Calculated properties

Task: estimate the PBE0@PBE result for β-gallium oxide(100) (film thickness 11.9 Å).
Answer: computed smallest direct gap 4.726 eV
In the lab, bulk Ga2O3 (β, C2/m) shows a smallest direct gap of 4.9 eV (ARPES).

Task: estimate the DFT-HSE06 result for a two-dimensional crystal of Al2TeSe (remark: doubtful).
Answer: electron affinity 3.42 eV

Q: What does DFT-PBEsol give for alpha-molybdenum disilicide(100) (film thickness 6.4 Å)?
A: The density of states within about 0.2 eV of the Fermi level is 0.696 states/eV per atom.

Q: What does HSE06@PBE give for CsSrBr3 [Pnma]?
A: The computed band gap is 5.84 eV.

Q: What does DFT-PBE give for ZnHg2Te3(010) [Imm2] (film thickness 13.8 Å)?
A: The surface energy is 0.11 J/m2.

Task: estimate the DFT-PBEsol result for rock-salt silver chloride [Fm-3m].
Answer: static dielectric constant 12.2
In the lab, it shows a static permittivity of 9.55 (at 2 K).

Q: What does DFT (LDA) give for neutral antisite Ge on the Hf sublattice (GeHf) in scheelite hafnium germanate (calculated in a cell of 24 atoms)?
A: The computed widest gap near the Fermi level is 1.927 eV and the computed gap between filled and empty levels is 1.927 eV.

Task: estimate the HSE06@PBE result for a two-dimensional crystal of Ga2Te2ClI [P2/m] (2-layer).
Answer: electron affinity 3.79 eV